Simulation summary

TaRuNi4 in F-43m was studied in LDA, where its net magnetic moment μ equals 0.16 μB per atom.

Within r2SCAN, NbTaAl2Se8 in Immm, #71 is found to have an E_f of -0.76 eV atom⁻¹.

PtLuSi in Pnma, #62 was studied in PET-OMAD-S (machine-learned potential), where its E_f equals -1.20 eV atom⁻¹.

Al3Ga4N4As3 in R3m, #160 was studied in TASK, where its calculated band gap equals 0.00 eV.

cubic AlN in F-43m, #216 (+2% biaxial strain in the (001) plane, other dimensions held) was studied in GW (G₀W₀@PBE), where its calculated band gap equals 4.46 eV. In the lab, unstrained AlN (zincblende, F-43m) shows a band gap of 5.34 eV.

Al3InSc4N8 in R3m, #160 was studied in PBEsol (remark: doubtful), where its total (electronic + ionic) dielectric constant equals 38.5.

Within SCAN, Ge6SiO8 in F-43m (remark: doubtful: it includes the strain energy of another functional's geometry) is found to have an E_f of -1.58 eV atom⁻¹.

Within r2SCAN, GeSi4C4Sn in I-4 is found to have an E_f of 0.12 eV atom⁻¹.

wurtzite ZnO in P63mc (+6.75% shear strain between [0001] and [1-100]) was studied in PBEsol+D3, where its calculated band gap equals 0.87 eV. Experiment gives unstrained ZnO (P63mc) a band gap of 3.2 eV (bulk).

Zn3NCl2I in Pm, #6 was studied in vdW-DF3-opt2, where its E_f equals -0.73 eV atom⁻¹.

Within PBEsol, MoWGeSi3 in P4/mmm, #123 is found to have an electronic density of states near the Fermi level (within about 0.4 eV) of 0.140 states/eV per atom, a Voigt–Reuss–Hill shear modulus of 181.6 GPa, a Hill Young's modulus EH of 425.0 GPa, a second-order elastic constant C11 of 405.6 GPa, a second-order elastic constant C12 of 125.1 GPa and a second-order elastic constant C13 of 96.80 GPa.

Within PBEsol, Y2TeH4 in R-3m, #166 (remark: doubtful) is found to have a mean high-frequency relative permittivity of 10.16 and a directionally averaged long-wavelength refractive index of 3.187.

HPbSeCl in C2/m, #12 was studied in r2SCAN+rVV10, where its calculated density equals 5.514 g/cm3, its nearest-neighbor distance averaged over all atoms equals 2.115 Å, its length of lattice vector a equals 11.06 Å, its lattice constant b equals 4.284 Å, its cell parameter along the c axis equals 9.025 Å and its lattice angle β of the conventional cell equals 114.7 deg.

B20 RuGe (+1.5% biaxial strain in the (111) plane) was studied in B3PW91 (remark: doubtful), where its calculated band gap equals 0.97 eV. When unstrained RuGe (B20 cubic, P213) is measured, the band gap is 0.15 eV (ceramic, electrical resistivity).

Within PBEsol, Pd2YSi2 in I4/mmm, #139 (remark: without LO-TO splitting) is found to have a highest Γ-point phonon frequency of 452 cm-1.

CaC2-II in C2/c, #15 was studied in PET-MAD-S 1.6 (machine-learned potential), where its mean atomic volume equals 16.4 A^3/atom. Experimentally, CaC2 (P-1) has a volume of 16.32 Å³/atom (diffraction).

Cr4NbTi in F-43m, #216 was studied in HSE06, where its mean atomic volume equals 13.2 A^3/atom.

In2AlSe2S2 in C2/m, #12 was studied in HSE06, where its mean atomic volume equals 22.0 A^3/atom.

In2GaAs2Sb in P1 was studied in r2SCAN, where its mean atomic volume equals 28.5 A^3/atom.

Within PBEsol, Y4Cu2LiAgC2 in I4/mmm is found to have a polycrystalline longitudinal elastic wave velocity vl of 5.149 km/s, a transverse elastic wave velocity in the polycrystal of 2.759 km/s and a ΘD (elastic) of 347.5 K.

Within PET-MAD-S 1.6 (machine-learned potential), ScIrCu6 in Fm-3m is found to have a lowest zone-center optical phonon frequency (negative if imaginary) of 57.19 cm-1.

Within PBEsol, CdZn2BeTe4 in P-42m, #111 is found to have an average electron effective mass of 0.13 mₑ.

Within r2SCAN, monoclinic Mo2HfO8 in C2/c, #15 (-3% uniaxial strain along [100]) is found to have a calculated smallest valence-to-conduction band gap at the same k-point of 3.390 eV.

Within PBEsol, ZnCu4Hf in F-43m, #216 (remark: doubtful) is found to have a ρ(300 K) of 26.0 μΩ-cm.

Within PBEsol, Ga3In2As4Sb in I-4m2, #119 (remark: without LO-TO splitting) is found to have a highest Γ-point phonon frequency of 251 cm-1.

Within AM05, CdSr2O3 in I4/mmm, #139 is found to have a second-order elastic constant C33 of 177.3 GPa, a second-order elastic constant C44 of 51.15 GPa, a Poisson's ratio νH in the Hill approximation of 0.261, a polycrystalline longitudinal elastic wave velocity vl of 5.290 km/s, a transverse elastic wave velocity in the polycrystal of 3.009 km/s and a ΘD (elastic) of 397.3 K.

Within PBEsol, Pd6TiZr2Mg3 in Immm, #71 is found to have an E_f of -0.66 eV atom⁻¹.

BTe in Fmm2, #42 was studied in SevenNet-0+D3(BJ) (machine-learned potential) (remark: doubtful: it relaxed to a cell whose proportions differ from the given one's by over 8%; without LO-TO splitting), where its highest Γ-point phonon frequency equals 938 cm-1.

Within PET-OMat-S (machine-learned potential), LaPt2Al in R-3m is found to have a second-order elastic constant C44 of 26.07 GPa, a Poisson's ratio νH in the Hill approximation of 0.346, a polycrystalline longitudinal elastic wave velocity vl of 3.651 km/s, a transverse elastic wave velocity in the polycrystal of 1.770 km/s and a ΘD (elastic) of 214.0 K.

Within HSE06, AlRhPd2 in P4/mmm, #123 is found to have a second-order elastic constant C13 of 168.4 GPa, a second-order elastic constant C33 of 257.0 GPa, a second-order elastic constant C44 of 91.07 GPa, a Poisson's ratio νH in the Hill approximation of 0.354, a polycrystalline longitudinal elastic wave velocity vl of 5.304 km/s and a transverse elastic wave velocity in the polycrystal of 2.521 km/s.

Within SevenNet-0 (machine-learned potential), PbCd3Se4 in R3m, #160 (remark: without LO-TO splitting) is found to have a highest Γ-point phonon frequency of 176 cm-1.

Within r2SCAN+rVV10, Cr3VZr4Ge4 in C2/m, #12 (remark: doubtful: the cells may be in different spin or electronic states, so their differences needn't come from the stated change) is found to have a mean atomic volume of 17.3 A^3/atom.